DFT results

HgSnGaF$_6$ (P3, #143) | r2SCAN+rVV10 | formation energy: -2.26 eV per atom
CO2 (R-3m), at 1.5 GPa | rVV10 | lowest optical phonon at the zone centre (negative if imaginary): 186.7 cm⁻¹
InAlP2 (P3m1), at 4 GPa | DFT (LDA) | theoretical smallest direct gap: 1.622 eV; vs measured: In0.5Al0.5P (zincblende random alloy, F-43m): smallest direct gap 2.6 eV (film, low-temperature optical absorption)
Ti2AlC (R-3m) | DFT-r2SCAN | density of states within about 0.2 eV of the Fermi level: 0.326 states/eV per atom | mean Fermi velocity: 4.370 10⁵ m/s
Ta2AuSi (P4/mmm) | PET-OMat-S (machine-learned potential) (remark: without LO-TO splitting) | highest zone-center phonon: 380 cm⁻¹
CdIn$_2$GeO$_6$ (R$\bar{3}$, #148) | DFT-r2SCAN | formation energy: -1.64 eV per atom
MgCd$_2$S$_3$ (P3m1, #156), (0001) biaxial strain, ε$_∥$ = -3%, ε$_⊥$ = 0 | DFT-PBEsol (remark: without LO-TO splitting) | highest zone-center phonon: 399 cm⁻¹
Hg2Zn4TeSSe4 (C2) | DFT-HSE06 | theoretical band gap: 1.28 eV
Hf$_3$Rh (Fm$\bar{3}$m, #225) | PET-OMat-S (machine-learned potential) | shear modulus (Hill average): 24.77 GPa | Young's modulus (Hill average): 69.64 GPa | elastic constant C11: 149.2 GPa | elastic constant C12: 110.4 GPa | elastic constant C44: 29.18 GPa | Poisson's ratio (Hill average): 0.406
K$_5$AuI$_4$ (I4/mmm, #139) | DFT-r2SCAN | volume: 43.3 Å³ per atom
CaPdF$_6$ (Fm$\bar{3}$m, #225) | r2SCAN+D3(BJ) | theoretical band gap: 2.59 eV
Al3P2As (I-4m2), +1% biaxial strain in the (001) plane | DFT-PBEsol | volume: 21.5 Å³ per atom
ScRhPtPd (Pmmm, #47) | DFT-r2SCAN | phonon-limited resistivity at 300 K: 17.1 μΩ cm
K2Li2TiSe4 (C222) | DFT-PBEsol | lowest optical phonon at the zone centre (negative if imaginary): 29.17 cm⁻¹ | mean electronic relative permittivity: 4.497 | long-wavelength refractive index (mean over directions): 2.120
NaH$_2$I (P2$_1$/m, #11) | SCAN+rVV10 | formation energy: -0.79 eV per atom
BeCdZn$_2$S$_4$ (R3m, #160), (0001) biaxial strain, ε$_∥$ = +3%, ε$_⊥$ = 0 | DFT-r2SCAN | lowest optical phonon at the zone centre (negative if imaginary): 46.22 cm⁻¹ | mean electronic relative permittivity: 5.328 | long-wavelength refractive index (mean over directions): 2.308 | birefringence (extraordinary less ordinary index): 0.017